At the DFT (r2SCAN) level, a neutral nitrogen vacancy (V(N)) (site 8 of 8) in monoclinic Ge2SiN4 (Pm, no. 6) (42-atom cell) shows a largest single-site spin moment (m_max) of 0.067 μ_B.

According to DFT (PBEsol), the (11-20) surface plane of trigonal In2AlAs2Sb (P3m1, no. 156) (6.5 Å film) has an electron affinity χ of 4.70 eV.

According to DFT (PBE), the (100) surface plane of monoclinic ordered In0.5Ga0.5As (C2, no. 5) (8.4 Å film) has a surface formation energy of 0.48 J m⁻².

According to DFT (PBE), the (110) surface of Cs2ScInF6 (Fm-3m) (13.4 Å film) has an avg. NN distance rNN of 2.274 Å, a distance between the top and bottom atomic planes of the slab of 12.13 Å and a min. internuclear distance of 1.973 Å.

At the PET-OMat-S (machine-learned potential) level, the (11-20) surface of SnHfGe2 (R3m) (4.3 Å film) (remark: doubtful: the cells may differ in a second way, such as a distortion that only some of them made, so their differences needn't come from the stated change) shows a surface formation energy of 0.47 J m⁻².

At the DFT (PBE) level, the (11-20) surface plane of trigonal InGaNAs (P3m1, no. 156) (5.6 Å film) shows an electron affinity χ of 4.56 eV.

According to hybrid DFT (HSE06), a two-dimensional crystal of 1T-hafnium disulfide (P-3m1, no. 164) (3 layers) has a theoretical energy band gap of 1.93 eV. In the lab, bulk HfS2 (P-3m1) shows a band gap of 1.9 eV.

According to DFT (PBEsol), the (110) surface plane of bcc iron (Im-3m, no. 229) (9.8 Å film) has a WF of 4.97 eV. Experimentally, it has a work function of 5 eV (single crystal, (110) face, clean surface).

According to DFT (r2SCAN), a nitrogen-for-carbon substitution (N(C)) (next to 1 Nb and 3 Si) in hexagonal NbSiC2 (P63mc, no. 186) (1 in 16) has an a-axis lattice constant of 3.180 Å, a unit-cell parameter c of 11.16 Å, a ⟨d⟩ from the doped site to its 4 NNs of 2.002 Å and a relative change in volume per atom of -0.609 %.

At the PBE+D3 level, a two-dimensional crystal of trigonal ordered In0.5Ga0.5Se (P-3m1, no. 164) (2 layers) shows a theoretical energy band gap of 1.09 eV.

According to HSE06@PBE, the (010) surface of orthorhombic CaCl2 (Pnnm) (9.7 Å film) has a theoretical lowest direct bandgap of 6.790 eV. As measured, bulk CaCl2 (Pnnm) has a band gap of 10.5 eV (single crystal, XPS and quantum yield).

According to DFT (PBE), orthorhombic ordered Mo0.5W0.5Se0.5Te1.5 (Pmm2, no. 25) (remark: doubtful: it includes the strain energy of another functional's geometry) has an energy of mixing ΔE_mix (reference states: Mo2SeTe3 and W2SeTe3, both in space group Pmm2) of -2.859 meV/atom.

At the PET-MAD-S 1.6 (machine-learned potential) level, the (001) surface plane of rock-salt scandium nitride (Fm-3m, no. 225) (13.5 Å film) shows a surface formation energy of 1.47 J m⁻².

At the DFT (PBEsol) level, the (010) surface plane of monoclinic PtNiCu2 (Cm, no. 8) (5.3 Å film) shows a net magnetic moment μ of 0.17 μB/atom.

At the SevenNet-0 (machine-learned potential) level, rhombohedral ordered AlIn0.5Ga0.5O3 (R3, no. 146) shows a shear sound speed (polycrystalline) of 4.021 km s⁻¹ and a Debye temperature derived from elastic moduli of 620.8 K.

At the DFT (r2SCAN) level, GaAl2P3 (Imm2) shows a theoretical lowest direct bandgap of 2.254 eV.

According to DFT (PBEsol), the (001) surface plane of orthorhombic ZrO2 (zirconia) (Pnma, no. 62) (4.8 Å film) has a theoretical lowest direct bandgap of 3.389 eV. Measurements on bulk ZrO2 (monoclinic, P21/c) find a smallest direct gap of 5.3 eV (electron energy loss spectroscopy).

According to SevenNet-0 (machine-learned potential), ZnSnO3 (C2/m) has a lowest optical phonon frequency at Γ (imaginary shown as negative) of 69.63 cm-1.

According to DFT (PBEsol), the (10-10) surface of HfTi2N3 (P-3m1) (7.9 Å film) has a WF of 4.09 eV.

According to DFT (PBE), a neutral Ti vacancy in TiNbRu2 (P4/mmm) (32-atom cell) has an average outward displacement of the defect's nearest neighbors of 0.022 Å and a max. displacement of host atoms of 0.089 Å.

At the PBE+D3(BJ) level, a two-dimensional crystal of monoclinic ordered Zr0.5Ti0.5Se2 (P2/m, no. 10) (1 layer) shows a formation energy from the elements of -1.10 eV per atom.

At the r²SCAN+D4 level, monoclinic ordered Sb2Se0.5S1.5Te (Pm, no. 6) shows a formation energy from the elements of -0.25 eV per atom.

At the DFT (r2SCAN) level, a tantalum-for-molybdenum substitution (Ta(Mo)) in a sheet of ordered W0.5Mo0.5Te2 (1 in 6) shows a WF of 4.70 eV.

At the hybrid DFT (HSE06) level, the (0001) surface plane of corundum-type indium oxide (7.3 Å film) shows an electron affinity χ of 4.68 eV. When In2O3 (Ia-3) is measured, the electron affinity is 4.5 eV.

At the r²SCAN+SOC level, a neutral Zr vacancy in Hf2ZrC3 (P-3m1) (24-atom cell, from the pure elements) (remark: doubtful: it includes the strain energy of another functional's geometry) shows a ΔEf of 9.68 eV.

According to DFT (PBEsol), CdHg3Te4 (P-43m) has a density of 7.363 g/cm3, an avg. NN distance rNN of 2.818 Å, an a-axis lattice constant of 6.512 Å, a mean bond length at the Cd site for 4-fold coordination of 2.815 Å and a mean bond length at the Hg site for 4-fold coordination of 2.821 Å.

According to DFT (r2SCAN), the (11-20) surface of SnSi2Ge3 (P3m1) (6.0 Å film, hydrogen-capped) has an IP of 4.83 eV.

At the AM05 level, Al substituting for Si (site 3 of 4) in SiGe (P1) (1 in 16) shows a substitutional energy of 0.77 eV.

According to DFT (PBEsol), tetragonal LaSi2TaO8 (I-4m2, no. 119) has an a-axis lattice constant of 6.866 Å, a unit-cell parameter c of 5.977 Å, a density of 5.940 g/cm3, an avg. NN distance rNN of 1.743 Å and a min. internuclear distance of 1.632 Å.

According to DFT (PBEsol), an arsenic-for-tin substitution (As(Sn)) (next to 4 Sn) in rhombohedral ordered Si0.5Sn0.5 (R3m, no. 160) (1 in 16) has a near-Fermi-level density of states (DOS, window half-width ≈ 0.4 eV) of 0.170 states/eV per atom.

According to DFT (PBE), the (100) surface plane of monoclinic ordered PbS0.8Se0.2 (C2/m, no. 12) (12.3 Å film) has an avg. NN distance rNN of 2.798 Å, a distance between the top and bottom atomic planes of the slab of 10.92 Å and a min. internuclear distance of 2.704 Å.

According to revPBE, the (10-10) surface of TaN (P-62m) (7.5 Å film) has a theoretical energy band gap of 0.00 eV. When bulk TaN (ε, hexagonal, P-62m) is measured, the band gap is 0 eV (a metal, no gap).